compound; symmetry; case; measured; functional; remark; result
CH3Br; P21/c; -; -; rVV10; -; "volumetric mass density 2.367 g/cm³; average distance from each atom to its closest neighbor 1.270 Å; unit-cell edge length b 9.063 Å; unit-cell edge length c 7.490 Å; β (conventional cell) 106.6 °; average distance from the Br site to its first coordination shell 1.982 Å"
Hg2Cd3Se2Te3; Cm; biaxially strained by +0.8% in the (001) plane; -; DFT (PBEsol); doubtful: it relaxed to a cell whose proportions differ from the given one's by over 8%; average volume per atom 32.3 Å³/atom
CrW2V5; I4/mmm; at a pressure of 12 GPa; -; rMS-RPBEl; -; N(E) within ~0.2 eV of EF 1.054 states/eV per atom
MgPb2SeTe2; Immm; -; -; HSE06 hybrid DFT; -; computed energy gap 1.09 eV
ZnHg2Mg3Te6; Cm; using the Cd3Hg2ZnTe6 cell parameters; -; HSE06 hybrid DFT; -; computed energy gap 1.56 eV
Zn8Au3; C2/m; -; -; HSE06 hybrid DFT; -; formation energy per atom -0.17 eV atom⁻¹
Ti3Ir2PdZnIn2; Amm2; -; -; MACE-MPA-0 (machine-learned potential); -; average volume per atom 16.6 Å³/atom
CuPd2Co2; I4mm; -; -; DFT (PBEsol); -; lowest ω_opt(Γ) (< 0 if imaginary) 106.5 1/cm
PtNi4Ti; F-43m; at a pressure of 10 GPa; -; vdW-DF3-opt2; -; computed energy gap 0.00 eV
FeCrTa2; P42/mmc; -; -; PBEsol+SOC; -; total magnetic moment per atom 0.07 Bohr magnetons per atom
LiAu2Sb; P4/mmm; -; -; SCAN; -; "N(E) within ~0.2 eV of EF 0.367 states/eV per atom; mean carrier speed at the Fermi energy 7.272 10⁵ m/s"
CoMo2Ge; F-43m; using the Fe2CoGe cell parameters; -; DFT (PBEsol); -; "N(E) within ~0.2 eV of EF 0.841 states/eV per atom; mean carrier speed at the Fermi energy 2.622 10⁵ m/s; spin polarization near EF 22.62 %; highest spin magnetic moment among all atomic sites 0.268 μ_B"
Al5IrTa2; C2/m; +3.6% [010] uniaxial strain, lateral dimensions fixed; -; HSE06 hybrid DFT; -; computed energy gap 0.00 eV
Cs3SF; Pm-3m; using the Rb3SF cell parameters; -; evGW@r²SCAN; -; computed energy gap 5.03 eV
cubic WO3; -; at a pressure of 10 GPa; WO3 (P21/c) at ambient pressure: volume = 13.24 Å³/atom (diffraction); r2SCAN meta-GGA; -; average volume per atom 13.3 Å³/atom
Pd8NbTi; P4/m; -; -; HSE06 hybrid DFT; -; average volume per atom 15.0 Å³/atom